Sr2HfSnO6 (I4/m) | MACE-MPA-0 (machine-learned potential) (remark: without LO-TO splitting) | highest zone-center phonon 744 cm⁻¹
Al2Si2O7 (Fd-3m), 6 GPa | DFT (PBEsol) (remark: without LO-TO splitting) | highest zone-center phonon 999 cm⁻¹
NaAuTe (Cmcm), using the AgAuTe cell parameters | PET-OMat-S (machine-learned potential) (remark: without LO-TO splitting) | highest zone-center phonon 132 cm⁻¹
TiVSi2 (Pmm2) | DFT-LDA (remark: without LO-TO splitting) | highest zone-center phonon 454 cm⁻¹
calcium titanium trioxide (CaTiO3) (P4mm), using the PbTiO3 cell parameters | DFT (PBE) (remark: without LO-TO splitting) | highest zone-center phonon 744 cm⁻¹
zinc-blende ZnS (F-43m) | DFT (PBEsol) (remark: without LO-TO splitting) | highest zone-center phonon 280 cm⁻¹; vs experiment: highest zone-centre phonon = 277 cm⁻¹ (Raman scattering at room temperature)
Mg2ZrSiO6 (R3) | rigid-ion Morse (force field) (remark: without LO-TO splitting) | highest zone-center phonon 839 cm⁻¹
TaMo3S8 (Pmm2) | GFN1-xTB (tight binding) (remark: doubtful: it relaxed to a cell whose proportions differ from the given one's by over 8%; without LO-TO splitting) | highest zone-center phonon 408 cm⁻¹
LiBiSe3 (R-3c) | SevenNet-l3i5 (machine-learned potential) (remark: doubtful: it relaxed to a cell whose proportions differ from the given one's by over 8%; without LO-TO splitting) | highest zone-center phonon 335 cm⁻¹
ordered Ta0.25Nb0.75C (C2/m) | PET-OMat-S (machine-learned potential) (remark: without LO-TO splitting) | highest zone-center phonon 642 cm⁻¹
cubic tungstia, -3% axial strain along [110] at fixed cross-section | DFT (PBE) (remark: without LO-TO splitting) | highest zone-center phonon 647 cm⁻¹
FeSi-type osmium monosilicide, -1% biaxial strain parallel to (111) | DFT (PBEsol) (remark: without LO-TO splitting) | highest zone-center phonon 486 cm⁻¹
zinc-blende boron monophosphide, +3% axial strain along [111] at fixed cross-section | PET-OMat-S (machine-learned potential) (remark: without LO-TO splitting) | highest zone-center phonon 787 cm⁻¹; vs experiment: unstrained BP (zinc blende, F-43m): highest zone-centre phonon = 794 cm⁻¹ (300 K, Raman scattering)
BaFe2ZrO6 (R3) | rigid-ion Morse (force field) (remark: without LO-TO splitting) | highest zone-center phonon 810 cm⁻¹
fluorite-type PtSn2 (Fm-3m), -1.6% biaxial strain in the (001) plane | DFT (PBEsol) (remark: without LO-TO splitting) | highest zone-center phonon 153 cm⁻¹
delta-titanium(II) hydride (Fm-3m), under uniaxial strain of -1.2% in the [111] direction | DFT (PBEsol) (remark: without LO-TO splitting) | highest zone-center phonon 1338 cm⁻¹
Ta2RuN3 (P-6) | PET-OMat-S (machine-learned potential) (remark: without LO-TO splitting) | highest zone-center phonon 717 cm⁻¹
PtNiAl2 (P4/mmm), +2.25% shear strain between [010] and [001] | DFT (PBEsol) (remark: without LO-TO splitting) | highest zone-center phonon 386 cm⁻¹
NaBiF2Br2 (P4mm), biaxially strained by +2% in the (001) plane, cell otherwise fixed | SevenNet-l3i5 (machine-learned potential) (remark: without LO-TO splitting) | highest zone-center phonon 246 cm⁻¹
ordered Cd0.5Zn0.5Te (P3m1), -1.6% biaxial strain parallel to (0001) | PET-OMat-S (machine-learned potential) (remark: without LO-TO splitting) | highest zone-center phonon 166 cm⁻¹
Ge2Si (Imm2), 2 GPa | DFT (PBEsol) (remark: without LO-TO splitting) | highest zone-center phonon 413 cm⁻¹
ordered Ga0.5Al0.5As0.5Sb0.5 (R3m), under uniaxial strain of +1% in the [0001] direction | DFT (PBEsol) (remark: without LO-TO splitting) | highest zone-center phonon 322 cm⁻¹
ordered Cd0.5Zn0.5S (P3m1) | DFT (PBE) (remark: without LO-TO splitting) | highest zone-center phonon 321 cm⁻¹
Ba2ZrPbO6 (P4/mmm) | MACE-MPA-0 (machine-learned potential) (remark: without LO-TO splitting) | highest zone-center phonon 677 cm⁻¹